Computed values

La4GaSnGe4 [P4/m] by SCAN (remark: doubtful: it includes the strain energy of another functional's geometry) => formation energy -0.9 eV atom⁻¹
trigonal Fe$_5$Sn [P$\bar{3}$m1], biaxial ε$_∥$ = -3%, (0001) plane by r²SCAN => cell volume per atom 13 Å³/atom
trigonal Sn$_4$TiSe$_8$Te$_2$ [P3m1] by vdW-DF-C09 (remark: doubtful: it includes the strain energy of another functional's geometry) => formation energy -0.5 eV atom⁻¹
BeHg3SeTe3 [Amm2], at 1 GPa by HSE => photon energy at which the absorption coefficient reaches 10 μm⁻¹ 2.122 eV, reflectance (589 nm) 31.68 %, real refractive index (589 nm) 3.511, optical constant k at λ = 589 nm 0.454, real refractive index (193 nm) 1.994, optical constant k at λ = 193 nm 1.863
orthorhombic InSb [Cmcm], biaxial ε$_∥$ = +1%, (100) plane by HSE => theoretical VBM–CBM gap 0.0 eV [measured: unstrained InSb (F-43m): band gap 0.16 eV]
monoclinic TiPtCo$_2$Si$_4$ [Pm] by MACE-MPA-0 (machine-learned potential) => Voigt–Reuss–Hill shear modulus 51.69 GPa, Young's modulus (Voigt–Reuss–Hill average) 139.5 GPa, Poisson's ratio (Hill) 0.349, polycrystalline longitudinal elastic wave velocity v$_l$ 5.533 km/s, v$_t$ (polycrystal) 2.664 km/s, Debye temperature (elastic) 374.6 K
triclinic C$_{10}$H$_{24}$Cu$_2$N$_4$O$_8$ [P$\bar{1}$], external pressure of 0.5 GPa by SCAN+rVV10 (remark: not the ground state; doubtful) => CBM effective mass 5.15 m₀
cubic SnTiBr$_6$ [Fm$\bar{3}$m] by SevenNet-0 (machine-learned potential) => cell volume per atom 43 Å³/atom
trigonal Ti$_3$AsO$_2$ [P$\bar{3}$m1], at the lattice parameters of Ti$_3$PO$_2$ by OFR2 => average DOS within approximately ±0.2 eV of the Fermi level 0.752 states/eV per atom
Ta2CN [I41/amd] by revTPSS => average DOS within approximately ±0.2 eV of the Fermi level 0.425 states/eV per atom
monoclinic In$_4$AlN$_3$As$_2$ [Cm], +1% strain applied along the [010] axis by GGA-PBEsol => cell volume per atom 18 Å³/atom
hexagonal PdGe [P6$_3$/mmc] by PET-OMAD-S (machine-learned potential) => Voigt–Reuss–Hill shear modulus 31.18 GPa, Young's modulus (Voigt–Reuss–Hill average) 86.82 GPa, relative energy E$_{rel}$ (reference: Pnma structure) 108.9 meV atom⁻¹, Poisson's ratio (Hill) 0.392
rhombohedral Sc$_2$FeCo$_3$ [R$\bar{3}$m], biaxial ε$_∥$ = -1.6%, (0001) plane by GGA-PBEsol => cell length a 4.796 Å, density ρ 6.989 g/cc, mean nearest-neighbour (NN) spacing 2.504 Å, shortest Fe–neighbor distance in the first coordination shell 2.370 Å, longest Fe–neighbour distance in the first coordination sphere 2.370 Å
tetragonal Cu$_{12}$Zn$_3$Sn [P4/mmm], external pressure of 8 GPa by r²SCAN => volumetric change -4.855 %
trigonal SrYZn$_2$Ga$_2$ [P$\bar{3}$m1] by MS1 => average DOS within approximately ±0.2 eV of the Fermi level 0.386 states/eV per atom
hexagonal Zr$_5$CdPb$_3$ [P6$_3$/mcm] by GGA-PBEsol => average DOS within approximately ±0.4 eV of the Fermi level 0.754 states/eV per atom